Computed values

Crystal	Symmetry	System	Method	Calculated electronic band gap [eV]	experimental value
PdNi2Si2	No. 139	-	hybrid DFT (HSE06)	0.0	-
Co3Zn2Sn	No. 164	-	rMS-RPBEl	0.0	-
UB12	No. 225	-	hybrid DFT (HSE06)	0.0	band gap = 0 eV (a metal, no gap)
SrCuZnAs2	No. 22	atomic ordering with F222 symmetry	DFT (r2SCAN)	0.0	-